Calculated properties

At the PET-MAD-S 1.6 (machine-learned potential) level, Ru2CuAl [Fm-3m] (remark: without LO-TO splitting) shows a maximum zone-center phonon frequency (no LO-TO splitting) of 321 cm⁻¹.
According to PBEsol, villiaumite (sodium fluoride) (+0.5% biaxial strain in the (001) plane) (remark: without LO-TO splitting) has a maximum zone-center phonon frequency (no LO-TO splitting) of 248 cm⁻¹. When unstrained NaF (Fm-3m) is measured, the highest zone-centre phonon is 250.5 cm⁻¹.
According to PET-OMAD-S (machine-learned potential), rock-salt CsF [Fm-3m] (remark: without LO-TO splitting) has a maximum zone-center phonon frequency (no LO-TO splitting) of 112 cm⁻¹. Measurements on CsF (Fm-3m) find a highest zone-centre phonon of 127 cm⁻¹ (film, far-infrared transmission).
According to MACE-MPA-0 (machine-learned potential), L11 PtAg [R-3m] (remark: without LO-TO splitting) has a maximum zone-center phonon frequency (no LO-TO splitting) of 165 cm⁻¹.